DFT results

With MACE-MPA-0 (machine-learned potential), we obtain for monoclinic Co3NiSi8 (C2/m) (+1% (001) biaxial strain, out-of-plane dimension fixed) a strain energy per atom of 3.397 meV per atom and a ⟨σ_∥⟩ (tension positive) of 4.036 GPa. Measurements on PdMnSb (F-43m) find a volume of 20.16 Å³/atom (diffraction). Calculations on half-Heusler PdMnSb with WC yield a V/N of 19.3 A^3/atom. Calculations on β-tin (I41/amd) (-2.4% uniaxial deformation along [110], cell otherwise fixed) with PBEsol yield a frequency of the lowest Γ-point optical mode (negative values denote imaginary frequencies) of 42.77 1/cm. Calculations on orthorhombic Rb2Co6O7 (Pnnm) with PBE+U yield an enthalpy of formation of -1.30 eV/atom. Calculations on Ge3C5 (P-43m) with PBEsol yield a ρ of 5.653 g/cm^3, a mean NN distance of 1.770 angstrom, an a of 4.338 angstrom and an average distance from the C site to its 4 nearest neighbors of 1.840 angstrom. With SevenNet-l3i5 (machine-learned potential), we obtain for Ba2ScTaO6 (P4/mmm) (remark: without LO-TO splitting) a top zone-centre optical mode of 716 1/cm. Calculations on trigonal Sn3S5Se (P3m1) (+3% strain applied along the [0001] axis) with PBE+D3(BJ) yield an a of 3.684 angstrom, a unit-cell parameter c of 18.00 angstrom, a ρ of 4.675 g/cm^3, a mean NN distance of 2.599 angstrom, a smallest first-neighbour distance of selenium of 2.684 angstrom and a longest Se–neighbour distance in the first coordination sphere of 2.684 angstrom. Calculations on BaFe2PbO6 (P4/mmm) (-0.8% biaxial strain in the (001) plane) with r²SCAN yield a max. atomic spin moment m_s of 3.306 μB. With PET-OMAD-S (machine-learned potential), we obtain for cubic KHgCl3 (Pm-3m) a v_L (polycrystal) of 3.396 km/s, a speed of sound (shear waves, polycrystal) of 1.538 km/s and a Debye characteristic temperature from elastic data of 169.2 K. With PET-OMat-S (machine-learned potential), we obtain for tetragonal AlNbRu6 (P4/mmm) (biaxial ε_∥ = +1.2%, (001) plane) a V/N of 14.5 A^3/atom. With PBE+D3(BJ), we obtain for monoclinic Al2Ga6Te3Se3S2 (Pm) (at p = 3 GPa) a theoretical lowest direct bandgap of 0.672 eV. With PBE+D3(BJ), we obtain for monoclinic RbTlBi2O4 (C2) (+1% strain applied along the [100] axis) an orientationally averaged effective hole mass (harmonic average) of 1.945 m_e.